Computed values

Crystal & Space group & System & Method & Result & experiment \\
\hline
AsBGaP & R3m & - & GGA-PBEsol & hole effective mass mh* harmonically averaged over directions 0.218 m_0; Voigt–Reuss–Hill shear modulus 73.54 GPa; modulus of elasticity (Hill average) 177.3 GPa; c11 199.3 GPa; c12 47.36 GPa & - \\
NiFe & R-3m & - & MS2 & volume per atom 10.9 Å3/atom & NiFe (P4/mmm): volume 11.49 Å³/atom (diffraction) \\
Ga3NO3 & P63/m & +1.2% biaxial strain in the (10-10) plane & GFN1-xTB (tight binding) & volume per atom 14.2 Å3/atom & - \\
titanium tungsten oxide (TiWO5) & Amm2 & +1.2% biaxial strain in the (010) plane & GGA-PBE & distance from W to its farthest first-shell neighbor 2.044 angstrom; perpendicular strain ε⊥ along the (010) normal -0.621 % & - \\